Relaxed structures from a DFT study of interstitial Ta in MgAl2O4 (Fd-3m)

They can include metastable forms and reference structures, such as a clean host or a free molecule. Learned potentials proposed many of the starting structures, and made any amorphous part.

A periodic cell (Al24Mg12O48Ta, net moment 1 μB), relaxed in HSE06 with forces of up to 0.29 eV/Å left:
85
Lattice="-8.0847 -4.0424 4.0424 -4.0424 4.0424 8.0847 -4.0424 8.0847 -4.0424" pbc="T T T"
Al -3.97 6.126 -1.998
O -5.925 6.236 -2.002
O -4.185 6.198 -0.163
O -5.969 8.004 -0.185
O -10.016 3.971 -0.146
Al -8.069 4.065 -0.079
Al -6.052 6.056 -0.121
Al -2.049 2.073 -0.017
O -6.171 4.141 -0.04
O -7.973 5.991 -0.004
O -3.954 1.899 0.103
Mg -7.046 9.137 0.946
Mg -7.13 1.044 0.966
Mg -11.112 5.093 0.967
O -6.099 5.926 1.69
O -7.963 4.2 1.776
O -3.931 0.108 1.877
O -2.141 1.909 1.86
Al -6.069 4.067 1.898
Al -8.028 6.122 1.886
Al -2.009 0.028 1.986
Al -10.085 0.077 2.046
O -10.159 2.018 1.965
Al -4.068 2.033 1.972
O -10.015 6.343 1.966
O -8.182 -0.087 2.146
O -5.98 2.157 2.058
O -4.156 3.931 2.075
O -12.217 3.992 2.115
O -8.198 8.085 2.07
Mg -5.097 -0.978 2.988
Mg -9.05 3.174 3.072
Mg -5.319 6.951 3.128
O -7.408 6.386 3.628
Al -10.402 6.435 3.771
O -10.053 8.239 3.779
O -8.208 -1.877 3.932
O -9.996 -0.082 3.948
Al -6.111 2.071 3.93
O -4.171 2.138 3.867
O -5.963 3.942 3.864
Al -8.101 0.03 4.03
Al -4.072 4.04 3.973
O -6.177 0.201 4.093
O -8.007 1.913 4.15
Al -12.168 4.021 4.074
O -12.097 5.984 4.139
Al -8.014 8.108 4.092
O -6.074 8.331 4.234
O -7.883 9.995 4.218
O -10.33 3.903 4.366
Ta -8.514 5.35 4.741
Mg -11.168 1.053 4.993
Mg -11.153 9.154 5.079
Mg -6.289 4.33 5.759
O -7.966 0.141 5.944
Al -6.009 0.161 5.943
O -6.2 2.099 5.886
O -12.251 4.097 6.001
O -4.116 4.137 5.953
O -7.912 8.317 6.015
Al -8.177 1.997 6.062
Al -12.182 6.016 6.11
O -12.256 7.955 6.119
Al -10.415 3.892 6.21
O -8.254 3.863 6.244
O -10.35 5.724 6.225
O -14.084 6.2 6.182
O -5.952 6.205 6.189
O -10.074 2.039 6.258
Mg -9.066 7.026 6.928
Mg -9.179 -0.963 7.022
Mg -4.969 2.862 7.212
O -8.249 2.114 7.991
O -12.271 6.232 7.978
Al -10.152 1.968 8.135
O -10.073 3.837 8.063
Al -8.166 4.033 8.112
O -6.19 4.155 8.054
Al -14.105 6.117 8.143
O -10.281 0.073 8.227
O -12.064 1.889 8.208
O -10.269 1.861 10.023
Al -10.139 -0.027 10.112
Al -12.148 2.065 10.111

A periodic cell (Al24Mg12O48Ta, charge -2, net moment 1 μB), relaxed in HSE06:
85
Lattice="-8.0847 -4.0424 4.0424 -4.0424 4.0424 8.0847 -4.0424 8.0847 -4.0424" pbc="T T T"
Al -4.069 5.978 -2.031
O -6.012 6.098 -1.959
O -4.218 5.945 -0.171
O -6.032 7.909 -0.199
O -10.003 3.918 -0.071
Al -1.925 2.016 0.002
Al -8.101 3.995 0.015
Al -6.081 5.983 -0.016
O -6.19 4.069 0.134
O -7.974 5.9 0.099
O -3.713 2.357 0.287
Mg -3.34 4.283 0.687
Mg -7.017 9.054 1.029
Mg -7.099 1.096 1.063
Mg -11.103 5.008 1.076
O -3.91 0.108 1.905
O -10.217 1.87 1.885
O -8.01 4.101 1.935
O -6.205 5.913 1.92
O -8.11 -0.179 2.049
Al -2.054 -0.049 1.994
O -2.077 1.86 1.972
Al -8.089 6.036 2.012
Al -4.048 2.01 2.091
O -12.332 3.866 2.063
Al -6.114 3.996 2.094
O -9.962 6.203 2.067
O -8.16 7.961 2.13
O -5.942 2.119 2.197
O -4.273 3.891 2.287
Mg -5.03 -1.076 2.973
Mg -4.935 7.046 2.997
Mg -9.151 2.996 3.167
O -9.815 -0.135 3.817
O -10.5 4.285 3.79
O -8.118 -1.967 3.93
Al -12.318 4.359 3.857
O -8.236 6.146 3.903
O -9.989 7.996 3.886
Al -7.969 -0.065 3.963
O -7.867 1.777 3.984
O -4.155 2.068 3.996
O -6.027 3.856 4.002
Al -10.185 6.104 3.951
O -12.14 6.18 4.037
Al -8.084 8.038 4.04
O -6.062 0.059 4.11
Al -6.054 1.971 4.052
Al -4.124 3.961 4.148
O -6.161 8.141 4.132
O -7.994 9.94 4.162
Mg -6.967 5.171 4.994
Mg -11.199 9.055 4.976
Ta -10.821 2.621 5.391
O -12.388 4.283 5.678
O -10.316 6.055 5.822
O -7.837 0.025 5.853
Al -8.273 1.907 5.882
O -6.216 1.898 5.931
Al -6.019 0.005 6.014
Al -12.21 6.098 5.991
O -7.968 8.103 5.957
O -10.045 0.968 6.148
O -3.975 4.099 6.07
O -14.106 6.199 6.216
O -5.885 6.176 6.198
O -12.284 7.991 6.188
Al -9.706 4.387 6.396
O -7.938 4.503 6.416
Mg -9.244 -0.754 6.928
Mg -5.118 2.969 7.097
Mg -9.13 6.894 7.104
Al -10.292 1.881 7.903
O -8.289 2.163 7.887
O -12.269 6.144 7.935
Al -8.004 4.022 8.137
O -9.649 4.753 8.116
Al -14.164 6.034 8.087
O -6.157 4.155 8.235
O -10.322 0.012 8.34
O -12.213 1.753 8.303
O -10.239 1.902 9.946
Al -12.117 1.971 10.114
Al -14.077 4.005 10.067
Al -10.161 -0.004 10.156

A periodic cell (Al24Mg12O48Ta, charge -3, net moment 2 μB), relaxed in HSE06:
85
Lattice="-8.0847 -4.0424 4.0424 -4.0424 4.0424 8.0847 -4.0424 8.0847 -4.0424" pbc="T T T"
Al -4.027 6.101 -2.063
O -6.072 6.179 -1.969
O -4.128 6.198 -0.174
O -9.963 3.953 -0.134
O -5.926 7.986 -0.127
Al -1.995 1.942 -0.049
Al -8.051 4.035 0.004
O -6.174 4.235 -0.036
Al -6.014 6.076 -0.024
O -3.837 1.955 0.088
O -7.966 5.967 0.081
Mg -11.102 5.223 0.938
Mg -7.245 9.025 0.996
Mg -7.026 1.033 1.29
O -5.712 2.333 1.674
O -6.04 5.865 1.822
O -2.038 1.944 1.881
O -10.212 1.966 1.938
Al -5.931 4.05 1.9
O -7.884 4.116 1.871
O -8.358 -0.242 2.021
Al -2.011 0.064 2.04
Al -3.953 2.154 1.977
O -3.956 4.07 2.019
Al -10.196 7.88 2.034
O -3.977 0.174 2.066
O -12.231 3.96 2.106
Al -7.962 6.012 2.082
Mg -4.161 -1.875 2.193
O -9.827 5.946 2.285
O -7.563 7.741 2.364
Mg -9.129 3.163 3.02
Mg -5.187 7.125 3.012
O -8.428 -2.702 3.656
Ta -5.579 -0.263 3.656
Al -8.038 0.37 3.75
O -3.918 2.312 3.82
O -5.845 3.939 3.753
O -9.926 -0.197 3.911
Al -3.927 4.133 3.891
O -9.726 7.833 3.918
Al -12.135 4.093 4.024
O -11.984 6.005 4.134
Al -9.955 5.969 4.118
O -8.067 5.973 4.059
Al -7.928 8.002 4.074
O -7.963 10.037 4.141
O -10.268 4.132 4.248
Al -5.81 2.117 4.326
O -6.098 8.273 4.265
O -8.503 1.973 4.403
Mg -11.073 8.947 4.554
O -7.348 -0.891 4.82
Mg -10.898 1.15 4.953
Mg -6.983 4.732 5.139
O -3.868 4.079 5.739
O -6.347 2.735 5.952
O -12.09 4.192 5.954
O -10.266 5.994 5.982
Al -12.151 6.093 6.043
O -7.972 8.219 5.975
O -6.067 6.116 6.108
O -14.021 6.201 6.142
Al -6.113 8.017 6.081
O -12.219 8.125 6.092
Al -8.117 2.219 6.173
Al -10.219 4.086 6.178
O -10.063 2.217 6.346
O -8.39 4.07 6.315
O -7.719 0.537 6.739
Mg -9.018 -0.905 7.007
Mg -9.089 7.053 7.11
Mg -4.946 3.38 7.202
O -12.213 6.212 7.957
O -10.114 4.031 8.064
Al -14.121 6.101 8.1
O -10.121 0.232 8.166
O -12.056 1.959 8.176
Al -10.183 2.135 8.166
Al -8.201 4.172 8.183
O -8.308 2.336 8.296
O -6.362 4.083 8.321
Al -10.131 -0.008 10.053
Al -12.218 1.931 10.06
O -10.236 1.949 10.072

A periodic cell (Al24Mg12O48Ta, charge -1, net moment 2 μB), relaxed in HSE06 with forces of up to 0.27 eV/Å left:
85
Lattice="-8.0847 -4.0424 4.0424 -4.0424 4.0424 8.0847 -4.0424 8.0847 -4.0424" pbc="T T T"
Al -4.107 6.133 -1.972
O -5.996 6.24 -1.853
Al -2.197 4.221 -1.682
O -9.932 3.882 -0.059
O -4.171 6.215 -0.067
Al -8.059 4.009 0.029
Al -6.073 6.039 0.027
Al -2.08 2.076 0.064
O -6.184 4.134 0.095
O -7.968 5.926 0.13
O -5.949 8.009 0.067
O -3.956 1.854 0.179
Mg -7.126 0.873 0.997
Mg -7.189 9.276 0.98
Mg -11.054 5.009 1.093
O -7.991 4.131 1.911
O -6.206 5.921 1.893
O -3.909 0.088 1.964
O -2.147 1.9 1.977
O -10.315 2.02 2.011
Al -4.103 1.99 2.024
O -4.259 3.804 2.042
Al -6.101 3.966 1.998
Al -8.062 6.032 2.049
Al -10.072 8.071 2.023
Al -2.041 0.046 2.076
O -6.008 2.014 2.092
O -9.941 6.186 2.142
O -12.277 3.986 2.187
O -8.09 7.989 2.156
O -8.44 0.184 2.272
Mg -5.6 7.715 2.341
Mg -5.006 -1.033 3.064
Mg -9.019 2.987 3.084
O -6.091 3.809 3.845
O -4.223 2.171 3.895
O -9.965 7.99 3.946
O -8.19 -1.939 4.022
Al -6.089 1.975 3.991
Al -12.049 4.073 4.049
Al -4.152 4.154 3.998
O -8.172 6.2 3.958
Al -8.128 0.021 4.094
O -10.138 4.176 4.122
O -11.942 5.979 4.148
Al -10.045 6.067 4.063
Al -8.107 8.112 4.129
O -10.06 -0.046 4.197
O -6.165 0.065 4.152
O -7.928 1.887 4.209
O -6.264 8.286 4.231
O -8.006 10.019 4.232
Mg -6.938 5.082 5.056
Mg -11.094 9.082 5.101
Mg -11.247 1.169 5.355
O -11.886 4.178 5.896
O -7.905 0.085 5.986
O -6.101 1.867 5.951
O -10.116 5.939 5.971
Al -13.987 7.904 6.035
Al -7.977 2.031 6.077
O -9.768 2.174 6.086
Al -9.982 4.021 6.055
Al -11.987 6.015 6.111
O -8.086 8.314 6.052
O -3.673 3.795 6.2
O -8.06 3.957 6.201
O -13.912 5.974 6.212
O -12.142 7.867 6.184
O -6.3 6.437 6.331
Mg -9.063 -1.014 7.065
Mg -5.095 2.981 7.146
Mg -9.041 7.042 7.141
O -11.782 1.815 7.246
Al -10.076 1.978 8.033
O -8.117 2.108 7.99
O -9.906 3.891 7.973
O -12.205 6.162 8.016
Al -8.041 4.022 8.101
O -10.202 0.051 8.209
O -6.147 4.18 8.235
Al -14.139 6.082 8.188
Ta -12.858 2.688 8.67
O -9.953 1.69 10.107
Al -11.765 1.558 10.418

A periodic cell (Al24Mg12O48Ta, charge -1), relaxed in HSE06 with forces of up to 0.13 eV/Å left:
85
Lattice="-8.0847 -4.0424 4.0424 -4.0424 4.0424 8.0847 -4.0424 8.0847 -4.0424" pbc="T T T"
Al -4.101 6.116 -1.968
Al -6.075 8.128 -1.963
O -5.99 6.229 -1.849
Al -2.183 4.196 -1.677
O -4.174 6.205 -0.056
O -9.935 3.862 -0.045
Al -8.066 3.99 0.031
Al -6.074 6.021 0.03
Al -2.054 2.076 0.069
O -6.188 4.123 0.102
O -7.967 5.916 0.137
O -5.959 8.003 0.079
O -3.915 1.873 0.171
Mg -7.106 0.793 1.008
Mg -7.21 9.297 0.961
Mg -11.065 5.007 1.082
O -7.993 4.121 1.913
O -6.207 5.924 1.903
O -3.898 0.092 1.963
O -2.136 1.899 1.991
O -10.321 2 2.008
Al -4.103 1.984 2.012
O -4.26 3.794 2.037
Al -6.102 3.95 1.999
Al -10.08 8.074 2.025
O -6.011 2.001 2.089
Al -8.069 6.015 2.05
O -9.947 6.186 2.141
O -8.073 7.984 2.15
O -12.274 3.973 2.198
O -8.457 0.201 2.29
Mg -5.722 7.776 2.256
Mg -4.998 -1.028 3.071
Mg -9.026 2.974 3.084
O -6.096 3.8 3.842
O -4.236 2.176 3.887
O -9.965 7.989 3.942
O -8.182 -1.92 4.011
Al -6.102 1.971 3.99
Al -4.173 4.116 3.999
O -8.186 6.194 3.954
Al -8.128 0.031 4.102
Al -12.055 4.061 4.068
O -10.155 4.165 4.136
Al -10.062 6.066 4.06
Al -8.102 8.096 4.13
O -10.058 -0.052 4.207
O -6.162 0.069 4.158
O -7.936 1.889 4.224
O -11.96 5.966 4.159
O -6.229 8.251 4.194
O -7.995 9.997 4.226
Mg -6.894 5.112 5.031
Mg -11.106 9.081 5.103
Mg -11.226 1.151 5.354
O -11.931 4.165 5.945
O -7.912 0.092 6.001
O -6.095 1.865 5.958
O -10.127 5.944 5.955
Al -14.007 7.914 6.048
O -8.072 8.287 6.044
Al -7.983 2.042 6.09
O -9.783 2.197 6.115
Al -9.956 4.04 6.051
Al -12 6.009 6.122
O -3.696 3.847 6.19
O -8.017 3.961 6.169
O -13.94 5.977 6.21
O -12.153 7.858 6.19
O -6.236 6.42 6.326
Mg -9.077 -0.993 7.091
Mg -5.081 2.982 7.146
Mg -9.048 7.026 7.143
O -11.823 1.78 7.245
O -9.823 3.998 7.918
O -8.118 2.133 8.003
O -12.204 6.133 8.021
Al -10.099 2.086 8.096
Al -7.999 4.045 8.074
O -10.226 0.078 8.225
O -6.121 4.181 8.244
Al -14.129 6.068 8.197
Ta -12.803 2.695 8.541
O -9.948 1.675 10.15
Al -11.777 1.63 10.389

A periodic cell (Al24Mg12O48Ta, charge +5), relaxed in DD-RSH-CAM with forces of up to 0.47 eV/Å left:
85
Lattice="-8.0847 -4.0424 4.0424 -4.0424 4.0424 8.0847 -4.0424 8.0847 -4.0424" pbc="T T T"
Al -4.018 6.099 -2.036
O -6.045 6.237 -1.899
O -9.956 3.961 -0.092
O -4.183 6.258 -0.136
O -6.169 8.042 -0.085
Al -2.06 2.026 -0.026
Al -8.079 3.983 0.026
Al -6.006 6.05 -0.01
O -4.002 1.877 0.115
O -6.196 4.228 0.126
O -7.994 6.185 0.061
Mg -7.065 0.992 1.043
Mg -11.097 5.112 0.974
Mg -6.169 8.515 1.846
Al -1.958 0.048 1.931
O -10.219 1.903 1.887
O -2.233 1.896 1.889
Al -4.09 2.182 1.904
O -7.971 4.218 1.888
O -6.197 6.08 1.886
O -8.12 8.029 1.923
Al -6.076 4.088 2.025
Al -10.115 0.012 2.063
O -4.006 0.049 2.083
O -12.266 3.981 2.149
Al -8.102 6.029 2.081
O -9.963 6.221 2.123
Mg -4.435 -1.92 2.174
O -8.238 -0.104 2.153
O -5.971 2.189 2.151
O -4.188 3.985 2.154
Mg -9.11 3.042 3.003
Mg -4.947 6.937 3.159
O -9.888 7.963 3.845
O -8.252 -1.887 3.95
O -10.063 -0.11 3.941
O -4.199 2.044 3.919
O -5.968 3.968 3.936
O -8.166 6.229 3.909
Al -8.208 -0.012 4.035
Ta -4.188 0.157 4.019
Al -6.237 2.17 4.043
Al -12.03 4.095 4.009
Al -10.078 6.056 4.036
O -6.194 8.242 3.964
O -8.025 1.88 4.137
Al -4.053 4.066 4.089
O -11.982 5.986 4.148
Al -8.056 8.112 4.116
O -6.078 0.131 4.172
O -10.204 4.164 4.172
O -7.992 10.007 4.17
Mg -10.916 9.018 4.922
Mg -11.138 1.057 5.046
Mg -7.098 5.079 5.082
O -8.029 0.102 5.942
O -6.257 1.894 5.944
O -12.171 4.178 5.915
O -10.223 5.963 5.938
O -3.982 4.129 5.962
O -7.975 8.225 5.95
Al -6.22 -0.002 6.116
Al -8.151 2.009 6.05
Al -10.113 4.049 6.078
Al -12.076 6.16 6.061
O -10.017 2.139 6.206
O -8.217 3.894 6.167
O -5.984 6.208 6.175
O -13.947 6.273 6.21
O -12.182 8.156 6.199
Mg -9.175 -1.051 7.09
Mg -5.089 3.013 7.058
Mg -9.121 7.097 7.078
O -10.014 3.922 7.958
Al -8.128 4.053 7.992
O -12.189 6.209 7.968
Al -10.163 1.992 8.087
O -8.223 2.139 8.132
Al -14.128 6.139 8.112
O -10.27 0.084 8.199
O -6.256 4.149 8.198
O -12.005 1.859 8.267
O -10.284 1.855 9.989
Al -10.205 -0.023 10.102
Al -12.139 2.021 10.154

A periodic cell (Al24Mg12O48Ta, charge +4, net moment 1 μB), relaxed in DD-RSH-CAM:
85
Lattice="-8.0847 -4.0424 4.0424 -4.0424 4.0424 8.0847 -4.0424 8.0847 -4.0424" pbc="T T T"
Al -4.026 6.089 -2.044
O -6.025 6.219 -1.916
O -9.968 3.968 -0.095
O -4.172 6.234 -0.14
O -6.105 8.001 -0.094
Al -2.046 2.043 -0.023
Al -8.085 4.013 0.021
Al -5.999 6.035 -0.011
O -3.983 1.896 0.107
O -6.192 4.213 0.118
O -7.963 6.125 0.075
Mg -7.075 1.005 1.03
Mg -11.107 5.109 0.978
Mg -6.223 8.529 1.83
Al -1.963 0.051 1.92
O -10.219 1.907 1.883
O -2.199 1.915 1.88
Al -4.085 2.161 1.918
O -7.977 4.209 1.891
O -6.19 6.056 1.896
O -3.93 0.087 2.003
Al -6.077 4.077 2.023
O -8.15 7.962 2.013
O -8.23 -0.099 2.141
Al -10.108 0.016 2.054
O -5.989 2.191 2.125
O -12.263 3.97 2.141
O -4.188 3.984 2.14
Al -8.108 6.022 2.095
O -9.983 6.198 2.137
Mg -4.459 -1.852 2.198
Mg -9.115 3.045 3.012
Mg -4.955 6.937 3.149
O -8.236 -1.879 3.941
O -10.039 -0.098 3.932
O -4.242 2.083 3.863
O -5.975 3.966 3.931
O -8.181 6.2 3.931
O -9.91 7.948 3.867
Al -8.163 0 4.034
Ta -4.153 0.12 4.03
Al -6.215 2.149 4.04
Al -12.067 4.083 4.013
Al -10.093 6.047 4.04
O -6.19 8.241 3.969
O -8.025 1.9 4.15
Al -4.055 4.043 4.078
Al -8.065 8.098 4.087
O -6.119 0.179 4.22
O -10.226 4.156 4.182
O -11.997 5.98 4.157
O -7.986 10.003 4.16
Mg -10.944 9.022 4.925
Mg -11.126 1.047 5.047
Mg -7.091 5.067 5.09
O -12.183 4.18 5.923
O -10.237 5.96 5.946
O -7.968 8.218 5.938
O -8.026 0.117 5.959
O -6.258 1.914 5.978
O -3.976 4.131 5.959
Al -6.202 0.002 6.118
Al -8.141 2.022 6.058
Al -10.116 4.05 6.084
Al -12.089 6.154 6.066
O -10.017 2.143 6.207
O -8.222 3.906 6.183
O -5.975 6.213 6.17
O -13.96 6.277 6.209
O -12.206 8.165 6.193
Mg -9.163 -1.04 7.088
Mg -5.079 3.02 7.061
Mg -9.114 7.095 7.071
O -10.021 3.927 7.962
Al -8.119 4.067 8.022
O -12.202 6.223 7.963
Al -10.166 1.993 8.082
O -8.232 2.149 8.14
Al -14.132 6.144 8.112
O -10.263 0.086 8.197
O -6.229 4.167 8.179
O -12.009 1.855 8.257
O -10.292 1.866 9.983
Al -10.197 -0.012 10.098
Al -12.141 2.023 10.144

A periodic cell (Al24Mg12O48Ta, charge +3, net moment 2 μB), relaxed in DD-RSH-CAM with forces of up to 0.22 eV/Å left:
85
Lattice="-8.0847 -4.0424 4.0424 -4.0424 4.0424 8.0847 -4.0424 8.0847 -4.0424" pbc="T T T"
Al -2.06 4.074 -1.983
Al -4.011 6.064 -2.04
Al -5.985 8.133 -2.009
O -6.067 6.19 -1.919
O -9.999 3.955 -0.153
O -4.152 6.178 -0.138
O -5.902 7.963 -0.112
Al -2 2.063 0.027
Al -8.051 4.016 0.042
Al -6.026 6.023 0.013
O -6.145 4.121 0.108
O -7.925 5.897 0.122
O -3.877 1.944 0.152
Mg -11.09 5.085 0.984
Mg -7.063 9.085 0.975
O -3.905 0.15 1.907
O -10.21 1.912 1.887
O -2.093 1.937 1.942
O -7.956 4.117 1.907
O -6.194 5.882 1.858
Al -6.068 4.02 2.001
Al -8.085 6.036 1.981
Al -10.047 8.058 2.002
Ta -6.044 0.111 2.132
Al -3.932 2.143 2.065
O -12.219 3.912 2.107
O -9.966 6.163 2.116
O -8.142 7.952 2.112
O -8.178 -0.093 2.16
O -5.844 2.134 2.193
O -4.129 3.996 2.167
Mg -4.212 -1.804 2.374
Mg -5.167 6.946 2.909
Mg -9.073 3.012 3.02
O -5.927 3.979 3.948
O -8.142 6.162 3.899
O -9.904 7.905 3.863
O -8.207 -1.853 3.952
O -9.991 -0.063 3.951
O -4.128 2.199 3.971
Al -12.108 4.041 4.017
Al -10.055 6.034 4.011
Al -8.033 8.057 4.003
Al -4.038 4.086 4.053
O -7.949 9.967 4.136
Al -8.152 0.055 4.159
O -6.237 0.177 4.159
O -7.957 1.96 4.221
Al -6.04 2.147 4.169
O -10.223 4.134 4.167
O -11.99 5.938 4.166
O -6.011 8.222 4.15
Mg -10.946 8.988 4.882
Mg -11.103 1.066 5.065
Mg -7.068 5.082 5.07
O -10.2 5.961 5.926
O -7.962 8.199 5.914
O -7.952 0.152 6.018
O -6.152 1.926 6.008
Al -10.066 4.075 6.027
O -3.921 4.226 5.951
Al -12.116 6.127 6.014
Al -8.053 2.047 6.1
O -11.98 4.167 6.106
O -14.023 6.222 6.12
O -12.236 8.143 6.13
O -9.956 2.181 6.221
O -8.18 3.953 6.225
O -5.956 6.222 6.2
Mg -9.075 -0.989 7.124
Mg -5.004 3.062 7.095
Mg -9.075 7.055 7.084
O -12.265 6.247 7.881
Al -10.096 2.009 8.045
O -8.177 2.177 8.105
O -9.97 3.97 8.078
Al -7.984 4.113 8.053
Al -14.17 6.131 8.052
O -10.226 0.182 8.215
O -12.002 2.059 8.221
O -6.132 4.192 8.218
Mg -11.919 4.458 8.305
O -10.211 2.027 10.003
Al -10.122 -0.01 10.103
Al -12.192 2.012 10.156

A periodic cell (Al24Mg12O48Ta, charge +2, net moment 3 μB), relaxed in DD-RSH-CAM with forces of up to 0.26 eV/Å left:
85
Lattice="-8.0847 -4.0424 4.0424 -4.0424 4.0424 8.0847 -4.0424 8.0847 -4.0424" pbc="T T T"
Al -4.011 6.066 -2.038
Al -6.001 8.134 -2.015
O -6.056 6.184 -1.917
O -9.996 3.95 -0.145
O -4.148 6.176 -0.136
O -5.903 7.961 -0.11
Al -2 2.063 0.028
Al -8.047 4.014 0.042
Al -6.025 6.02 0.012
O -3.884 1.944 0.146
O -6.145 4.124 0.11
O -7.92 5.894 0.124
Mg -11.085 5.09 0.985
Mg -7.066 9.086 0.975
O -3.878 0.147 1.904
O -10.212 1.916 1.888
O -2.1 1.939 1.937
O -7.961 4.126 1.908
O -6.192 5.886 1.862
Al -6.062 4.014 2.019
Al -8.084 6.04 1.986
Al -10.053 8.076 1.996
Al -10.127 0.027 2.063
Ta -6.042 0.089 2.102
Al -3.966 2.129 2.067
O -12.224 3.915 2.11
O -9.963 6.164 2.126
O -8.136 7.953 2.122
O -8.207 -0.096 2.159
O -5.849 2.196 2.241
O -4.12 4.002 2.168
Mg -4.255 -1.784 2.39
Mg -5.161 6.951 2.916
Mg -9.07 3.013 3.023
O -8.141 6.164 3.908
O -9.905 7.912 3.87
O -8.2 -1.858 3.954
O -9.984 -0.07 3.954
O -4.112 2.2 3.977
Al -12.11 4.042 4.024
O -5.917 3.995 3.967
Al -10.056 6.038 4.015
Al -8.033 8.059 4.007
Al -8.118 0.057 4.146
Al -6.039 2.122 4.142
Al -4.038 4.078 4.054
O -6.018 8.227 4.146
O -7.951 9.971 4.138
O -6.231 0.222 4.219
O -7.971 1.966 4.221
O -10.224 4.138 4.17
O -11.995 5.942 4.16
Mg -10.956 8.997 4.885
Mg -11.094 1.055 5.064
Mg -7.058 5.079 5.077
O -10.205 5.966 5.921
O -7.955 8.199 5.918
O -7.959 0.153 6.026
O -6.161 1.944 6.024
Al -10.062 4.065 6.043
O -3.93 4.217 5.95
Al -12.121 6.128 6.009
Al -8.051 2.047 6.091
O -11.993 4.17 6.085
O -14.026 6.228 6.12
O -12.228 8.132 6.134
O -9.951 2.162 6.203
O -8.17 3.951 6.215
O -5.952 6.216 6.205
Mg -9.085 -0.989 7.111
Mg -5.012 3.068 7.092
Mg -9.08 7.053 7.087
O -12.267 6.244 7.876
Al -10.096 2.007 8.044
O -9.967 3.945 7.981
Al -14.168 6.13 8.05
O -8.176 2.173 8.102
Al -8.005 4.112 8.056
O -10.232 0.165 8.196
O -12.003 2.061 8.215
O -6.135 4.195 8.212
Mg -11.879 4.469 8.324
O -10.216 1.939 9.976
Al -10.128 0.008 10.094
Al -12.17 2.015 10.156

A periodic cell (Al24Mg12O48Ta, charge +1, net moment 2 μB), relaxed in DD-RSH-CAM with forces of up to 0.11 eV/Å left:
85
Lattice="-8.0847 -4.0424 4.0424 -4.0424 4.0424 8.0847 -4.0424 8.0847 -4.0424" pbc="T T T"
Al -4.002 6.083 -2.014
O -5.916 6.226 -1.98
O -4.175 6.168 -0.167
O -5.937 7.996 -0.173
O -9.996 3.956 -0.138
Al -6.047 6.074 -0.088
Al -2.044 2.062 -0.011
Al -8.077 4.072 -0.04
O -6.198 4.17 0.037
O -7.965 5.992 0.012
O -3.947 1.889 0.114
Mg -11.12 5.088 0.945
Mg -7.02 9.17 0.921
Mg -7.118 1.026 0.992
O -6.126 5.958 1.736
O -3.919 0.11 1.884
O -10.211 1.94 1.942
O -2.141 1.901 1.862
Al -6.08 4.089 1.949
O -7.995 4.238 1.855
Al -8.026 6.17 1.859
O -10.006 6.364 1.929
Al -10.114 0.022 2.01
Al -1.999 0.025 2.002
Al -4.067 2.036 1.981
O -8.204 8.133 2.021
O -8.211 -0.101 2.137
O -5.984 2.175 2.069
O -4.166 3.937 2.09
O -12.197 3.968 2.125
Mg -5.092 -0.977 2.991
Mg -9.099 3.059 3.027
Mg -5.24 6.985 3.102
O -7.599 6.447 3.633
Al -10.46 6.472 3.664
O -10.008 8.214 3.763
O -8.218 -1.871 3.924
O -10.018 -0.096 3.924
Al -6.111 2.074 3.927
O -4.175 2.153 3.861
O -5.966 3.942 3.87
Al -8.116 0.031 4.016
Al -4.069 4.044 3.987
Al -7.989 8.197 3.974
O -6.194 0.216 4.078
Al -12.137 4.002 4.064
O -12.083 5.982 4.133
O -8.013 1.917 4.154
O -6.092 8.32 4.186
O -7.885 10.017 4.197
O -10.268 3.884 4.375
Ta -8.615 5.351 4.753
Mg -11.152 1.038 5.016
Mg -11.13 9.148 5.07
Mg -6.314 4.334 5.745
O -7.963 0.147 5.939
Al -6.011 0.187 5.908
O -6.209 2.098 5.881
O -4.118 4.147 5.946
O -7.977 8.207 5.907
O -12.177 4.123 5.984
Al -8.175 1.994 6.075
Al -12.141 6.033 6.119
O -12.218 7.952 6.145
Al -14.145 8.059 6.073
Al -10.371 3.875 6.238
O -10.269 5.732 6.235
O -14.046 6.206 6.184
O -5.959 6.189 6.19
O -10.066 2.035 6.278
O -8.265 3.855 6.258
Mg -9.195 -0.957 7.019
Mg -9.1 7.064 7.079
Mg -4.972 2.897 7.192
O -8.241 2.106 8
O -12.253 6.23 7.995
O -10.063 3.826 8.075
Al -8.154 4.017 8.127
O -6.193 4.156 8.067
Al -14.093 6.107 8.124
O -10.278 0.074 8.243
O -12.052 1.887 8.214
Al -10.144 1.96 8.151
O -10.267 1.85 10.031
Al -12.149 2.051 10.111
